Simulation summary

monoclinic K$_2$SnBr$_6$, -0.5% biaxial strain in the (001) plane by r2SCAN -> lattice parameter a 7.420 Å, unit cell dimension b 7.660 Å, lattice constant c 12.88 Å, density 3.727 g/cc, mean distance to the closest neighbouring atom 2.786 Å, shortest Sn nearest-neighbour distance 2.622 Å; vs experimental value: K2SnBr6 (P21/c): a = 7.435, b = 7.437 Å (single crystal, single-crystal X-ray diffraction, on the paper's own axes); unstrained K2SnBr6 (phase not stated): density = 3.783 g/cm³
Au$_3$CuSn$_4$ (P-3m1, No. 164), +0.8% uniaxial strain along [1-100] by PBEsol -> lattice parameter a 4.299 Å, lattice constant c 10.81 Å, density 10.91 g/cc, mean distance to the closest neighbouring atom 2.719 Å, shortest Cu nearest-neighbour distance 2.586 Å, maximum first-shell bond length around copper 2.753 Å
ordered Hf$_{0.25}$Ti$_{0.75}$O$_2$ (C222, No. 21), +2.4% uniaxial strain along [010] by LDA -> lattice parameter a 5.322 Å, unit cell dimension b 9.988 Å, lattice constant c 5.327 Å, density 5.279 g/cc, mean distance to the closest neighbouring atom 1.918 Å, shortest Ti nearest-neighbour distance 1.892 Å
La$_2$NiSnO$_6$ (Fm-3m, No. 225), at 10 GPa by PBE -> lattice parameter a 7.884 Å, density 7.470 g/cc, mean distance to the closest neighbouring atom 2.119 Å, average nearest-neighbor distance at the 6-coordinate Ni site 1.946 Å
Sr$_2$NbInO$_6$ (Fm-3m, No. 225), at 4.5 GPa by PBE -> lattice parameter a 8.171 Å, density 5.832 g/cc, mean distance to the closest neighbouring atom 2.168 Å, shortest O nearest-neighbour distance 1.969 Å, maximum first-shell bond length around oxygen 2.117 Å, volume change -2.857 %
CuNiMn$_4$O$_8$ (F-43m, No. 216) by PBEsol -> lattice parameter a 8.121 Å, density 5.828 g/cc, mean distance to the closest neighbouring atom 1.928 Å
LaScHf$_2$O$_7$ (C2, No. 5), C2 order with 100% unlike pairs by PBEsol -> lattice parameter a 6.901 Å, unit cell dimension b 9.141 Å, lattice constant c 5.449 Å, density 6.361 g/cc, mean distance to the closest neighbouring atom 2.006 Å
Ga3Al4P2As5 (Cm), -2% biaxial strain in the (010) plane by PBEsol -> lattice parameter a 16.94 Å, unit cell dimension b 4.020 Å, lattice constant c 9.520 Å, density 4.163 g/cc, mean distance to the closest neighbouring atom 2.385 Å, shortest As nearest-neighbour distance 2.413 Å
FePdCo$_2$ (I4/mmm, No. 139) by r2SCAN -> lattice parameter a 3.662 Å, lattice constant c 7.345 Å, density 9.447 g/cc, mean distance to the closest neighbouring atom 2.589 Å, shortest Fe nearest-neighbour distance 2.589 Å, maximum first-shell bond length around iron 2.593 Å
Ni$_5$Ge$_3$ (C2/c, No. 15), -2% biaxial strain in the (100) plane by PBEsol -> lattice parameter a 10.80 Å, unit cell dimension b 6.525 Å, lattice constant c 6.162 Å, density 9.016 g/cc, mean distance to the closest neighbouring atom 2.338 Å, shortest Ge nearest-neighbour distance 2.300 Å
monoclinic HfMo$_2$O$_8$ (C2/c, No. 15), -2% biaxial strain in the (001) plane by PBEsol -> lattice parameter a 11.25 Å, unit cell dimension b 7.615 Å, lattice constant c 7.400 Å, density 6.077 g/cc, mean distance to the closest neighbouring atom 1.824 Å, shortest O nearest-neighbour distance 1.694 Å; vs experimental value: HfMo2O8 (C2/c): a = 11.414, b = 7.91, c = 7.439 Å (powder X-ray diffraction, on the paper's own axes)
sillimanite (Al$_2$SiO$_5$) by r2SCAN -> lattice parameter a 7.670 Å, unit cell dimension b 5.768 Å, lattice constant c 7.497 Å, density 3.245 g/cc, mean distance to the closest neighbouring atom 1.677 Å, shortest interatomic distance involving Al 1.710 Å; vs experimental value: a = 7.681, b = 5.777, c = 7.488 Å (298 K, diffraction, on the paper's own axes), density = 3.25 g/cm³ (sillimanite, natural fibrous gem)